HSE06 run on Be3N2 (space group P63/mmc, hexagonal) finished: theoretical minimum vertical gap between the valence and conduction bands = 6.16 eV, theoretical band gap including spin-orbit coupling = 4.64 eV; vs experimental value: Be3N2 (Ia-3): band gap 3.8 eV (film, ellipsometry)
HSE06 run on CsCdPdF6 (space group Imma) finished: theoretical minimum vertical gap between the valence and conduction bands = 2.36 eV
HSE06 run on IrOCl3 (space group P42/mnm, tetragonal) finished: theoretical minimum vertical gap between the valence and conduction bands = 0.98 eV
HSE06 run on KMnF6 (space group P-1, triclinic) finished: theoretical minimum vertical gap between the valence and conduction bands = 1.94 eV
HSE06 run on RbCoZrS3 (space group P21/m, monoclinic) finished: theoretical minimum vertical gap between the valence and conduction bands = 1.17 eV
HSE06 run on N2S4O2 (space group P-1) finished: theoretical minimum vertical gap between the valence and conduction bands = 3.28 eV, theoretical band gap including spin-orbit coupling = 2.87 eV
r2SCAN+rVV10 run on BaPdP (space group P21/c, monoclinic) finished: theoretical minimum vertical gap between the valence and conduction bands = 0.52 eV
HSE06 run on C16H18 (space group P21/c, monoclinic) finished: theoretical minimum vertical gap between the valence and conduction bands = 5.10 eV, theoretical band gap including spin-orbit coupling = 5.10 eV
HSE06 run on RbKHF (space group R3m, rhombohedral) finished: theoretical minimum vertical gap between the valence and conduction bands = 5.29 eV, theoretical band gap including spin-orbit coupling = 4.51 eV
HSE06 run on C12H12AgCuN3O7 (space group P-1, triclinic) finished: theoretical minimum vertical gap between the valence and conduction bands = 3.73 eV
HSE06 run on NaGaHfCl6 (space group P-31c, trigonal) finished: theoretical minimum vertical gap between the valence and conduction bands = 3.90 eV, theoretical band gap including spin-orbit coupling = 3.58 eV, theoretical lowest direct energy gap with spin–orbit effects = 3.84 eV
HSE06 run on C16H12N2O2 (space group P-1) finished: theoretical minimum vertical gap between the valence and conduction bands = 3.67 eV, theoretical band gap including spin-orbit coupling = 3.60 eV
HSE06 run on K3Tb2DySe6 (space group C2/m, monoclinic) (remark: 4f levels left out) finished: theoretical minimum vertical gap between the valence and conduction bands = 3.22 eV
HSE06 run on Ag2MgMnCl6 (space group R3, rhombohedral) finished: theoretical minimum vertical gap between the valence and conduction bands = 4.39 eV
HSE06 run on Fr2PdP2 (space group Cmcm, orthorhombic) finished: theoretical minimum vertical gap between the valence and conduction bands = 1.87 eV, theoretical band gap including spin-orbit coupling = 1.41 eV, theoretical lowest direct energy gap with spin–orbit effects = 1.87 eV
HSE06 run on KLiCdSe2 (space group P3m1, trigonal) finished: theoretical minimum vertical gap between the valence and conduction bands = 2.10 eV, theoretical band gap including spin-orbit coupling = 1.96 eV, theoretical lowest direct energy gap with spin–orbit effects = 1.96 eV
HSE06 run on PbTi(BO3)2 (space group R-3) finished: theoretical minimum vertical gap between the valence and conduction bands = 4.06 eV, theoretical band gap including spin-orbit coupling = 3.91 eV, theoretical lowest direct energy gap with spin–orbit effects = 4.04 eV
HSE06 run on Cs2K2Cd3O5 (space group P-1) finished: theoretical minimum vertical gap between the valence and conduction bands = 2.60 eV, theoretical band gap including spin-orbit coupling = 2.60 eV
HSE06 run on LiYPaSe4 (space group Imma, orthorhombic) finished: theoretical minimum vertical gap between the valence and conduction bands = 1.98 eV
r2SCAN+rVV10 run on (NH4)2NbOF5 (space group C2/c) finished: theoretical minimum vertical gap between the valence and conduction bands = 5.08 eV
GW (G0W0@r2SCAN) run on MgCdZn2S4 (space group I-42m) finished: theoretical minimum vertical gap between the valence and conduction bands = 3.67 eV, spectral weight of the quasiparticle peak at the VBM = 0.78, CBM quasiparticle weight Z = 0.81, theoretical band gap including spin-orbit coupling = 3.65 eV, theoretical lowest direct energy gap with spin–orbit effects = 3.65 eV
HSE06 run on MgSbS2Br (space group C2/m) finished: theoretical minimum vertical gap between the valence and conduction bands = 2.69 eV, theoretical band gap including spin-orbit coupling = 2.58 eV, theoretical lowest direct energy gap with spin–orbit effects = 2.64 eV
HSE06 run on Ba3Pd2ThO9 (space group P-3m1) finished: theoretical minimum vertical gap between the valence and conduction bands = 1.82 eV, theoretical band gap including spin-orbit coupling = 1.78 eV, theoretical lowest direct energy gap with spin–orbit effects = 1.78 eV
r²SCAN run on Na2LiZnCl5 (space group Cmc21) finished: theoretical minimum vertical gap between the valence and conduction bands = 4.82 eV